DFT results

SnZnSe2, 2D sheet | LDA | calculated smallest direct gap 2.029 eV
MnFe6Pt2Pd (P4mm) | PBEsol | density 11.96 g/cm³ | mean distance to the nearest neighbour 2.522 Å | lattice constant a 2.706 Å | lattice constant c 16.81 Å | mean distance from the Pd site to its 12 nearest neighbours 2.664 Å
GaAlNP (Pmm2), -1% biaxial strain in the (001) plane | PET-MAD-S 1.6 (machine-learned potential) | volume 14.9 Å³/atom
GeSi2O6 (C2), +1% biaxial strain in the (001) plane, other dimensions held | HSE06@PBE | calculated band gap 6.44 eV
NbRe3S4Te4 (R3m) | LDA | volume 21.1 Å³/atom
BaTe3 (P-421m) | PBE | bulk modulus 24 GPa
fcc iridium (Fm-3m) | CHGNet 0.3.0 (machine-learned potential) | shear modulus (Hill average) 76.30 GPa | Young's modulus (Hill average) 213.4 GPa | elastic constant C11 432.1 GPa | elastic constant C12 309.5 GPa | elastic constant C44 88.30 GPa | Poisson's ratio (Hill average) 0.399; vs observed: shear modulus = 200 GPa, Young's modulus = 528 GPa, C11 = 580 GPa (fcc, 298 K), C12 = 242 GPa (single crystal, 300 K), C44 = 256 GPa (single crystal, 300 K), Poisson's ratio = 0.26 (fcc, 298 K, annealed)
Ga5AlAs6 (Cm), -0.75% biaxial strain in the (001) plane | PBE | longest distance from Al to its first shell of neighbours 2.482 Å | strain normal to the (001) plane 0.351 %
R-Nb2O5 (C2/m), +1.5% uniaxial strain along [010] | HSE06@PBE | calculated band gap 4.02 eV; vs observed: unstrained Nb2O5 (U3O8 type): band gap = 3.3 eV
InGa2Al3N6 (Cm), -0.5% uniaxial strain along [001] | PBEsol | hole mass (harmonic mean over directions) 0.712 m_e | energy relative to the unstrained cell 0.297 meV/atom | uniaxial stress, positive in tension -1.541 GPa
ordered Hf0.5Zr0.5S0.75Se1.25 (P3m1), +3% biaxial strain in the (0001) plane | HSE06@PBE | calculated smallest direct gap 2.035 eV
ZnSnO2 (P4mm), at 6 GPa | vdW-DF-cx | calculated smallest direct gap 1.125 eV
gallium monosulfide, 2D sheet, on the lattice of GaSe | HSE06@PBE | electron affinity 4.48 eV
GeScSbSe2Te2 (I-4m2), +2.4% uniaxial strain along [001], other dimensions held | SevenNet-0 (machine-learned potential) | energy relative to the unstrained cell 3.926 meV/atom | uniaxial stress, positive in tension 1.744 GPa
Au5Ga (R32), +2% biaxial strain in the (11-20) plane, other dimensions held | PBEsol | mean distance to the nearest neighbour 2.888 Å | shortest distance from Ga to its first shell of neighbours 2.882 Å | longest distance from Ga to its first shell of neighbours 2.957 Å
Hf2Au (I4/mmm) | PBE (remark: without LO-TO splitting) | highest zone-center phonon frequency 161 cm-1